Computed values

1. PbCaSO<sub>6</sub> [P312, #149]: HISS+SOC computed smallest valence-to-conduction band gap at the same k-point 4.553 eV
2. CdSiPAs [I212121]: HSE06 computed smallest valence-to-conduction band gap at the same k-point 1.881 eV
3. AlB<sub>2</sub>PAs<sub>2</sub> [Imm2, #44], +1% uniaxial strain along [010]: GW (G0W0 from PBE) computed smallest valence-to-conduction band gap at the same k-point 1.894 eV
4. Li<sub>3</sub>NaB<sub>2</sub>F<sub>10</sub> [C2/m, #12]: WC computed smallest valence-to-conduction band gap at the same k-point 7.575 eV
5. Sc<sub>4</sub>Se<sub>3</sub>STe<sub>2</sub> [C2, #5], +1% biaxial strain in the (010) plane: HSE06 computed smallest valence-to-conduction band gap at the same k-point 1.841 eV, strain energy per atom 2.028 meV atom⁻¹, ⟨σ<sub>∥</sub>⟩ (tension positive) 1.210 GPa
6. cubic SrCl<sub>2</sub>, -0.8% uniaxial strain along [110]: LDA computed smallest valence-to-conduction band gap at the same k-point 5.150 eV [lab value: unstrained SrCl2 (Fm-3m): band gap 7.5 eV (Cl K and L2)]
7. CdBeO<sub>2</sub> [I-42d, #122], at 3 GPa: HSE06 computed smallest valence-to-conduction band gap at the same k-point 3.053 eV
8. ZrAl<sub>2</sub>O<sub>5</sub> [Cmcm, #63]: HSE06 computed smallest valence-to-conduction band gap at the same k-point 6.640 eV
9. Ag2AuGaF6 [C2/m]: B1WC computed smallest valence-to-conduction band gap at the same k-point 2.732 eV
10. AlKCs<sub>2</sub>Cl<sub>6</sub> [Fm-3m, #225]: GGA-PBEsol computed smallest valence-to-conduction band gap at the same k-point 4.672 eV
11. CdSr<sub>2</sub>O<sub>3</sub> [Imm2, #44], +0.8% biaxial strain in the (001) plane: HSE06 computed smallest valence-to-conduction band gap at the same k-point 3.173 eV, strain energy per atom 1.233 meV atom⁻¹, ⟨σ<sub>∥</sub>⟩ (tension positive) 1.516 GPa
12. AlBNP [Pmc2<sub>1</sub>, #26], +3% biaxial strain in the (001) plane, other dimensions held: HSE06 computed smallest valence-to-conduction band gap at the same k-point 1.514 eV
13. GaYO<sub>2</sub>Se [P4mm, #99]: TM (remark: doubtful: the cell isn't fully relaxed) computed smallest valence-to-conduction band gap at the same k-point 1.238 eV
14. t-HfO<sub>2</sub>: HSE06 computed smallest valence-to-conduction band gap at the same k-point 6.449 eV [lab value: HfO2 (monoclinic, P21/c): smallest direct gap 5.61 eV (powder, 300 K, diffuse reflectance)]
15. Al<sub>5</sub>AsSb<sub>4</sub> [R3m, #160], +3% uniaxial strain along [1-100]: r²SCAN computed smallest valence-to-conduction band gap at the same k-point 0.616 eV
16. SnZnP<sub>2</sub> [P-4m2, #115], -2% biaxial strain in the (001) plane: HSE06 computed smallest valence-to-conduction band gap at the same k-point 1.523 eV [lab value: SnZnP2 (chalcopyrite, I-42d): band gap 1.45 eV (300 K, direct, undoped)]
17. double perovskite TaAlSr<sub>2</sub>O<sub>6</sub>, +1% biaxial strain in the (110) plane: HSE06 computed smallest valence-to-conduction band gap at the same k-point 5.127 eV
18. PbAg<sub>2</sub>SrCl<sub>6</sub> [R-3, #148], -1.5% uniaxial strain along [1-100]: HSE06 computed smallest valence-to-conduction band gap at the same k-point 4.862 eV, strain energy per atom 0.388 meV atom⁻¹, uniaxial stress (tension positive) -0.279 GPa
19. wurtzite BN, +1.12% shear strain between [1-100] and [11-20]: HSE06 computed smallest valence-to-conduction band gap at the same k-point 9.994 eV, strain energy per atom 0.979 meV atom⁻¹, shear component of the stress tensor 4.802 GPa [lab value: BN (hexagonal (layered), P63/mmc): smallest direct gap 6.42 eV (film, 300 K, photocurrent excitation spectroscopy)]
20. InYSe<sub>2</sub> [R-3m, #166]: SOGGA computed smallest valence-to-conduction band gap at the same k-point 1.231 eV
21. Cd5HgS4Se2 [P3m1]: HSE06 computed smallest valence-to-conduction band gap at the same k-point 1.392 eV
22. PdTlRbF<sub>3</sub>Br [Pm, #6]: rVV10 computed smallest valence-to-conduction band gap at the same k-point 1.235 eV
23. GaAl3N4 [R3m], -2% biaxial strain in the (0001) plane: RS-DDH computed smallest valence-to-conduction band gap at the same k-point 5.098 eV [lab value: Al0.75Ga0.25N (alloy, wurtzite, P63mc): band gap 5.25 eV (film, 300 K, deep-UV photoluminescence)]
24. ZnAu<sub>2</sub>SiSe<sub>4</sub> [I-4, #82]: LC-ωPBE computed smallest valence-to-conduction band gap at the same k-point 5.631 eV